Q: What does DFT-LDA give for orthorhombic GeO2 (No. 40)?
A: The volume is 15.2 Å³ per atom.
Experimentally, GeO2 (P42/mnm) has a volume of 9.22 Å³/atom (diffraction).

Q: What does PET-MAD-S 1.6+D3(BJ) (machine-learned potential) give for tetragonal BaCl4F2Si (No. 139)?
A: The volume is 29.1 Å³ per atom.

Task: estimate the HSE result for Pt2B (P63/mmc) (+1.12% shear strain between [0001] and [11-20]).
Answer: density of states within about 0.2 eV of the Fermi level 0.488 states/eV per atom, energy relative to the unstrained cell -0.072 meV/atom and shear stress -0.087 GPa

Task: estimate the r²SCAN result for CrO6Sr2W double perovskite (No. 87).
Answer: energy of formation -2.82 eV per atom